DFT results

Q: What does MN15-L give for RbTiBr3 in P63/mmc, No. 194?
A: The magnetic moment per atom is 0.4 μB per atom.

Q: What does DD-RSH-CAM give for C5H5BO4 in P21/c, No. 14 ((001) in-plane biaxial strain of +2.4%, no out-of-plane cell relaxation)?
A: The calculated electronic band gap is 5.5 eV.

Q: What does DD-RSH-CAM give for Cs2NiTeO6 in P-3m1, No. 164 (at a pressure of 4 GPa)?
A: The calculated electronic band gap is 5.0 eV.

Q: What does PBEsol give for inverse spinel magnesium orthotitanate in Imma, No. 74 ((010) biaxial strain, ε = -1.5%)?
A: The E_strain is 4.868 meV per atom and the half-trace of the in-plane stress tensor (compression negative) is -4.658 GPa.

Q: What does PET-OMat-S (machine-learned potential) give for Co6HfGe4 in P-6m2, No. 187?
A: The bulk modulus is 181 GPa.

Task: estimate the PBEsol result for NiAg4Al5 in P3m1, No. 156 ((0001) in-plane biaxial strain of -3%, no out-of-plane cell relaxation).
Answer: calculated electronic band gap 0.0 eV

Task: estimate the r²SCAN result for Y2Co2CPb2 in C2/m, No. 12.
Answer: DOS near EF (about ±0.2 eV) 0.604 states/eV per atom

Task: estimate the r²SCAN result for LiCuHgSnTe4 in I-4, No. 82.
Answer: calculated min. direct gap 0.285 eV

Task: estimate the HSE06 result for Zn2SbPO6 in Cmcm.
Answer: electron band mass 0.82 m_e

Task: estimate the HISS result for Pt2RuAl4 in R3m, No. 160.
Answer: calculated electronic band gap 0.0 eV

Task: estimate the r²SCAN result for Rh3PtCu4 in P2/m, No. 10 (at a pressure of 8 GPa).
Answer: calculated electronic band gap 0.0 eV

Q: What does HSE06 give for YIrAgAl5 in C2/m, No. 12 (under uniaxial strain of +2% in the [010] direction)?
A: The calculated electronic band gap is 0.0 eV.

Q: What does PET-OMAD-S (machine-learned potential) give for PtZn in Pmmn, No. 59?
A: The bulk modulus is 180 GPa.

Q: What does PET-OMAD-S (machine-learned potential) give for Rb2AgP in Cmcm, No. 63?
A: The lowest Γ-point phonon frequency excluding acoustic modes (imaginary reported as negative) is 57.64 cm^-1.

Task: estimate the r2SCAN+D3(BJ)-ATM result for C18H16N2O4 in P-1, No. 2 (at a pressure of 3 GPa).
Answer: volume per atom 8 Å^3/atom
Measurements on C18H16N2O4 (P-1) at ambient pressure find a volume of 9.92 Å³/atom (293 K, diffraction).

Task: estimate the PBEsol+DMFT result for PtPd3Co4 in I4/mmm, No. 139.
Answer: calculated electronic band gap 0.0 eV